DFT results

In the lab, unstrained SrS (NaCl structure, Fm-3m) shows a smallest direct gap of 4.83 eV (2 K, at X). HSE06@PBE predicts that rock-salt SrS [Fm-3m] (+1% uniaxial strain along [001], other dimensions held) has a theoretical lowest direct bandgap of 3.997 eV.

AM05 gives SrPd2P2 [Fmmm, no. 69] a DOS near EF (about ±0.4 eV) of 0.376 states/eV per atom.

DFT (PBEsol) predicts that TlYS2 [R-3m, no. 166] (fixed KYS2 cell) has a me* of 0.68 m_0.

When unstrained MgO (rocksalt, Fm-3m) is measured, the highest zone-centre phonon is 396 cm⁻¹ (single crystal, 300 K, infrared spectroscopic ellipsometry). DFT (PBEsol) gives MgO [Fm-3m] (+1.2% biaxial strain in the (001) plane) (remark: without LO-TO splitting) a maximum zone-center phonon frequency (no LO-TO splitting) of 413 cm^-1.

Experimentally, K2PdBr4 (P4/mmm) has a highest zone-centre phonon of 254 cm⁻¹ (powder, far-infrared spectrum). DFT (PBEsol) gives K2PdBr4 [P4/mmm, no. 123] (remark: without LO-TO splitting) a maximum zone-center phonon frequency (no LO-TO splitting) of 258 cm^-1.

DFT (PBEsol) predicts that GaAl2N3 [I4/mmm, no. 139] ([100] axis strained uniaxially by +2%) has a cell parameter along the c axis of 12.23 Å, a density of 5.209 g/cm^3, an average nearest-neighbor distance of 2.019 Å, a shortest bond length from Ga to its first coordination sphere of 2.071 Å, a longest Ga bond length in the first coordination shell of 2.078 Å and an avg. transverse strain εT of -0.341 %.

DFT (r2SCAN) predicts that Hf2CP [R-3m, no. 166] has a DOS near EF (about ±0.2 eV) of 0.275 states/eV per atom, a mean Fermi speed of 7.427 10⁵ m/s, a direction-averaged Drude plasma frequency of 5.354 eV, a free-carrier plasma energy in the ab plane of 6.032 eV, a ħω_p,c of 3.637 eV and a direction-averaged ρλ of 13.21 10⁻¹⁶ Ω m².

DFT (PBEsol) predicts that ZnSiN2 [P3m1] (+1% biaxial strain in the (10-10) plane) has a theoretical lowest direct bandgap of 0.666 eV.

MACE-MPA-0 (machine-learned potential) predicts that NbMo3N4 [P-6m2, no. 187] has a cell volume per atom of 10 Å³ per atom.

PBE+D3 gives AuGa2 [Fm-3m] (remark: without LO-TO splitting) a maximum zone-center phonon frequency (no LO-TO splitting) of 153 cm^-1.

Measurements on LiF (Fm-3m) find a band gap of 13.7 eV (single crystal, optical absorption). HSE06@PBE gives LiF [Fm-3m] a theoretical band gap of 11.4 eV.

DFT (PBEsol) predicts that LiRuIn2 [Fm-3m] has a DOS near EF (about ±0.2 eV) of 0.494 states/eV per atom, a mean Fermi speed of 6.454 10⁵ m/s, a G_Hill of 46.19 GPa, a modulus of elasticity (Hill average) of 121.5 GPa, a C11 of 137.6 GPa and a C12 of 95.33 GPa.

In the lab, MoC (P-6m2) shows a density of 8.7 g/cm³ (γ, hexagonal) and a = 2.898, c = 2.809 Å (γ, hexagonal, possibly oxygen-stabilised). DFT (PBEsol) gives gamma-MoC [P-6m2] a density of 8.825 g/cm^3, an average nearest-neighbor distance of 2.181 Å, a cell parameter a of 2.891 Å, a cell parameter along the c axis of 2.806 Å and an average distance from the C site to its 6 nearest neighbors of 2.181 Å.

DFT (PBEsol) predicts that NbRu2Ti [Fm-3m, no. 225] (remark: without LO-TO splitting) has a maximum zone-center phonon frequency (no LO-TO splitting) of 218 cm^-1.

DFT (PBEsol) gives Sb2AlP3 [I-4m2] (remark: without LO-TO splitting) a maximum zone-center phonon frequency (no LO-TO splitting) of 423 cm^-1.

PW91 predicts that Be [P63/mmc, no. 194] (remark: doubtful) has a DOS near EF (about ±0.4 eV) of 0.054 states/eV per atom.

WC predicts that NaLi2Bi [Fm-3m, no. 225] has a me* of 0.26 m_0.

Experiment gives YTaO4 (P2/c) a Young's modulus of 182 GPa (film, nanoindentation). PET-OMAD-S (machine-learned potential) predicts that M'-type YTaO4 has a G_Hill of 71.02 GPa, a modulus of elasticity (Hill average) of 183.7 GPa, a νH of 0.293, a longitudinal sound speed in the polycrystalline material of 5.640 km s⁻¹, a transverse sound velocity vt of the polycrystalline aggregate of 3.050 km s⁻¹ and a ΘD (elastic) of 441.4 K.

DFT (PBEsol) predicts that Li2CN2 [I4/mmm, no. 139] (strained +1.8% in shear between [100] and [001]) (remark: doubtful) has a lattice thermal conductivity (κxx + κyy + κzz)/3 at 300 K of 15.61 W/(m K), a phonon thermal conductivity along the c-axis at 300 K of 13.27 W/(m K) and an isotropic average of the lattice thermal conductivity tensor at 300 K in the absence of isotopic disorder of 15.89 W/(m K).

When AlH3 (Pnnm) is measured, the volume is 9.52 Å³/atom (293 K, diffraction). MACE-MPA-0 (machine-learned potential) predicts that α-AlH3 has a cell volume per atom of 9 Å³ per atom.

Experiment gives BaSe (NaCl structure, Fm-3m) at ambient pressure a smallest direct gap of 3.66 eV (2 K, at X). GW (G0W0 from PBEsol) predicts that NaCl-type BaSe (under an applied pressure of 4 GPa) has a theoretical lowest direct bandgap of 3.013 eV.

Experimentally, NbN (Fm-3m) has a plasma energy of 8.89 eV (film, Drude-Lorentz fit to a published dielectric function), a plasma energy of 9.15 eV (film, Drude-Lorentz fit to a published dielectric function) and a plasma energy of 7.17 eV (film, 295 K, Drude-Lorentz fit to published optical spectra). DFT (r2SCAN) predicts that δ′-NbN ((0001) biaxial strain, ε∥ = +2%, ε⊥ = 0) has a DOS near EF (about ±0.2 eV) of 0.192 states/eV per atom, a mean Fermi speed of 4.530 10⁵ m/s, a direction-averaged Drude plasma frequency of 3.149 eV, a free-carrier plasma energy in the ab plane of 2.946 eV, a ħω_p,c of 3.521 eV and a direction-averaged ρλ of 23.98 10⁻¹⁶ Ω m².

In the lab, KBr (Fm-3m) at ambient pressure shows a Poisson's ratio of 0.276 (298 K, adiabatic, Hill average of single-crystal elastic constants, ultrasonic). DFT (PBE) gives NaCl-type KBr (under an applied pressure of 3 GPa) a νH of 0.337.

DFT (PBEsol) gives hcp Zn (remark: doubtful) an average nearest-neighbor distance of 2.621 Å and an average distance from the Zn site to its 12 nearest neighbors of 2.721 Å.